First-principles data

lanthanum yttrium oxide (P3m1, #156), +2.4% biaxial strain in the (0001) plane
functional: GW (G₀W₀@PBE)
computed direct band gap: 6.050 eV

tetragonal perovskite potassium niobate
functional: HSE06@PBE
computed direct band gap: 4.293 eV

InScO₃ (P3m1, #156), on the lattice of LuScO3
functional: DFT-HSE06
computed direct band gap: 3.591 eV

GaAlPAs (P3m1, #156), -1% biaxial strain in the (0001) plane
functional: GW (G₀W₀@PBE)
computed direct band gap: 2.128 eV

silica (P6₃22, #182)
functional: HSE06@PBE
computed direct band gap: 7.277 eV
measured: SiO2 (P42/mnm): optical gap = 8.75 eV (single crystal, 290 K, optical absorption threshold)

Ga₅AlP₆ (C222, #21), -1.2% biaxial strain in the (001) plane
functional: DFT-PBEsol
computed direct band gap: 1.507 eV

Li₂TaNbO₆ (R3̄, #148), +3.6% biaxial strain in the (0001) plane
functional: DFT (LDA)
computed direct band gap: 2.734 eV

CdF2 (P42/mnm)
functional: DFT-HSE06
computed direct band gap: 4.936 eV
measured: CdF2 (Fm-3m): smallest direct gap = 8.4 eV

B20 cobalt monosilicide
functional: B3LYP
computed direct band gap: 0.592 eV

As2S3, sheet, on the lattice of As2Se3
functional: HSE06@PBE
computed direct band gap: 1.376 eV

Al₂B₄N₅P (Cm, #8), +1.6% biaxial strain in the (001) plane
functional: DFT-PBE
computed direct band gap: 1.894 eV

InGa2N3 (P3m1), -1.2% uniaxial strain along [1-100]
functional: HSE06@PBE
computed direct band gap: 1.502 eV

NaLiAl₂S₄ (C222₁, #20)
functional: HSE06@PBE
computed direct band gap: 4.596 eV

Ta2NbBiO10 (Amm2)
functional: DFT (LDA)
computed direct band gap: 1.131 eV

Ga4TeSeS2 (P3m1), -3% biaxial strain in the (0001) plane, other dimensions held
functional: PBE+D3(BJ)
remark: doubtful: the gap is so narrow that the bands may be crossed or inverted
computed direct band gap: 0.377 eV

cubic SrTiO3 (Pm-3m), at 5 GPa
functional: HSEsol
computed direct band gap: 3.657 eV
measured: SrTiO3 (cubic perovskite, Pm-3m) at ambient pressure: smallest direct gap = 3.75 eV